Simulation summary

Compound & Symmetry & Case & Theory & Result & measured \\
\hline
Ba$_{2}$CuO$_{2}$Se & P4/mmm, No. 123 & - & GGA-PBEsol & volume 19 Å³ per atom & - \\
Hf$_{3}$Al$_{2}$B$_{4}$ & R32, No. 155 & under uniaxial strain of -0.8% in the [1$\bar{1}$00] direction & r²SCAN & density of states within about 0.2 eV of the Fermi level 0.126 states/eV per atom; energy relative to the unstrained cell 0.725 meV/atom; uniaxial stress, positive in tension -2.384 GPa & - \\
GeO2 & C2/m & - & HSE & theoretical band gap 4.3 eV & GeO2 (rutile, P42/mnm): band gap 4.68 eV (10 K, optical absorption) \\
LaZrN$_{2}$ & R$\bar{3}$m, No. 166 & - & HSE & theoretical band gap 0.0 eV & - \\
Ca$_{3}$At$_{2}$I$_{4}$ & P$\bar{1}$, No. 2 & - & HSE06+D3 & mean distance from I to its 3 nearest neighbours 3.146 Å & - \\
HfTaPtSe$_{6}$ & P3m1, No. 156 & - & GGA-PBEsol & density of states within about 0.2 eV of the Fermi level 0.291 states/eV per atom & - \\
alarsite (AlAsO$_{4}$) & - & (0001) plane strained biaxially by -0.75% & HSE & theoretical smallest direct gap 6.386 eV & - \\
InAlBSb$_{3}$ & Pmn2$_{1}$, No. 31 & - & GGA-PBEsol & volume 26 Å³ per atom & - \\
Ba$_{2}$Zn$_{4}$Bi$_{3}$P & C222, No. 21 & +3% biaxial (001) strain at constant perpendicular cell length & r²SCAN & mean distance to the nearest neighbour 2.904 Å; shortest distance from P to its first shell of neighbours 2.621 Å; longest distance from P to its first shell of neighbours 2.621 Å & - \\
La7In & Fm-3m & - & r²SCAN & lattice constant a 10.30 Å; density 6.612 g/cm³; mean distance to the nearest neighbour 3.641 Å & - \\
CdHgZn$_{5}$S$_{7}$ & R3m, No. 160 & - & r²SCAN & lowest optical phonon at the zone centre (negative if imaginary) 22.05 cm⁻¹; mean electronic relative permittivity 5.878; long-wavelength refractive index (mean over directions) 2.425 & - \\
Ti$_{6}$Zn$_{2}$As & P$\bar{6}$2m, No. 189 & - & PET-OMAD-S (machine-learned potential) & elastic constant C44 71.67 GPa; Poisson's ratio (Hill average) 0.309; longitudinal speed of sound in a polycrystal 5.712 km/s; transverse speed of sound in a polycrystal 3.000 km/s; elastic Debye temperature 397.9 K & - \\
InAl$_{3}$Ga$_{2}$N$_{6}$ & Cm, No. 8 & (001) plane strained biaxially by -3% & HSEsol & theoretical smallest direct gap 3.844 eV & - \\
PbCd$_{5}$Te$_{2}$S$_{4}$ & P1, No. 1 & - & r²SCAN & hole mass (harmonic mean over directions) 0.851 m_e; shear modulus (Hill average) 10.01 GPa; Young's modulus (Hill average) 27.75 GPa; highest zone-centre vibration of the computed cell 284.1 cm⁻¹; energy of mixing from PbCd5S6 and PbCd5Te6 in the R3 structure 3.865 meV/atom; Poisson's ratio (Hill average) 0.386 & - \\
ordered Sn$_{0.25}$Si$_{0.25}$Ge$_{0.5}$ & Fmm2, No. 42 & (010) plane strained biaxially by +4.5% & r²SCAN & longest distance from Si to its first shell of neighbours 2.642 Å; strain normal to the (010) plane -3.900 % & - \\
Na$_{4}$GaBr$_{5}$ & I4/m, No. 87 & - & PET-OMat-S (machine-learned potential) & shear modulus (Hill average) 10.27 GPa; Young's modulus (Hill average) 26.12 GPa; Poisson's ratio (Hill average) 0.271; longitudinal speed of sound in a polycrystal 3.165 km/s; transverse speed of sound in a polycrystal 1.774 km/s; elastic Debye temperature 192.3 K & - \\
Pd$_{3}$CoAg$_{2}$ & P4/mmm, No. 123 & - & HSE & density of states within about 0.4 eV of the Fermi level 0.408 states/eV per atom; spin polarisation near the Fermi level -44.61 %; largest spin moment on one atom 2.442 μB & - \\
WIr & I4$_{1}$/amd, No. 141 & - & HSE & formation energy -0.1 eV per atom & - \\
BaWF$_{6}$ & Fm$\bar{3}$m, No. 225 & - & MS-PBEl & theoretical band gap 0.0 eV & - \\
half-Heusler HfCoBi & - & - & PET-OMat-S (machine-learned potential) & volume 20 Å³ per atom & - \\
Sc3Zn2Ga & P-3m1 & - & DFT-LDA & density of states within about 0.2 eV of the Fermi level 0.827 states/eV per atom & - \\
CaMg$_{2}$Ag$_{2}$ & I4/mmm, No. 139 & - & DFT-LDA & lowest optical phonon at the zone centre (negative if imaginary) 88.29 cm⁻¹ & - \\
NiCuAl$_{2}$ & R3m, No. 160 & - & HISS & density of states within about 0.2 eV of the Fermi level 0.239 states/eV per atom & - \\
InGaAl₄As₆ & P3m1, no. 156 & - & PET-MAD-S 1.6 (machine-learned potential) & shear modulus (Hill average) 36.73 GPa; Young's modulus (Hill average) 92.92 GPa; elastic constant C11 119.3 GPa; elastic constant C12 45.36 GPa; elastic constant C13 30.36 GPa; elastic constant C33 141.8 GPa & - \\
MgPtPd$_{2}$ & P4/mmm, No. 123 & (001) plane strained biaxially by +1% & vdW-DF-cx & volume 15 Å³ per atom & - \\
Nb$_{4}$Rh$_{4}$SbP$_{3}$ & P$\bar{4}$3m, No. 215 & - & r²SCAN & density 7.936 g/cm³; mean distance to the nearest neighbour 2.521 Å; lattice constant a 5.933 Å; mean distance from the P site to its 4 nearest neighbours 2.523 Å & - \\
Ta2NbWRu2 & Cmmm & - & r²SCAN & volume 16 Å³ per atom & - \\
MgH$_{4}$O$_{2}$I$_{2}$ & C2/m, No. 12 & - & r²SCAN & mean electron effective mass 0.34 electron masses & - \\
TaNbC2 & P-6m2 & - & rMS-RPBEl & density of states within about 0.2 eV of the Fermi level 0.419 states/eV per atom; mean Fermi velocity 6.389 10⁵ m/s & - \\
RuRh$_{2}$Pt & I4/mmm, No. 139 & - & GGA-PBEsol & elastic constant C13 217.2 GPa; elastic constant C33 488.3 GPa; elastic constant C44 219.5 GPa; Drude plasma energy (mean over directions) 7.716 eV; Drude plasma energy (in the basal plane) 8.249 eV; Drude plasma energy (along c) 6.518 eV & - \\
Sr$_{4}$ZnCdP$_{2}$As$_{2}$ & Pm, No. 6 & - & r²SCAN & volume 29 Å³ per atom & - \\
LaPtGe$_{3}$ & I4mm, No. 107 & - & N12 & formation energy -0.8 eV per atom & - \\